PET-OMat-S (machine-learned potential) run on Br2 Ga1 I1 (P63/mmc, no. 194) finished: average volume per atom = 42.7 Å³ per atom
r2SCAN run on Fe4 O5 (I4/m, no. 87) finished: average volume per atom = 11.4 Å³ per atom [experiment: Fe4 O5 (Cmcm): volume 9.94 Å³/atom (diffraction)]
rigid-ion Morse (force field) run on Mg1 O2 Zn1 (P3m1, no. 156), -3% uniaxial strain along [11-20] finished: average volume per atom = 11.8 Å³ per atom
PBEsol run on ZrSnSi2O8 (I-4), -3% biaxial strain in the (001) plane finished: average volume per atom = 9.5 Å³ per atom
PBEsol run on C1 Cl1 La1 N2 (P21/m, no. 11), -1.2% biaxial strain in the (001) plane finished: average volume per atom = 15.3 Å³ per atom [experiment: unstrained C1 Cl1 La1 N2 (P21/m): volume 15.92 Å³/atom (diffraction)]
PBEsol run on Cr2FeGaN (P4/mmm), +1.2% biaxial strain in the (001) plane finished: average volume per atom = 10.8 Å³ per atom
BEEF-vdW run on Ag1 Mg1 Ni2 Sc4 (R-3m, no. 166) finished: average volume per atom = 18.7 Å³ per atom
EAM (force field) run on B2 PtAl finished: average volume per atom = 15.4 Å³ per atom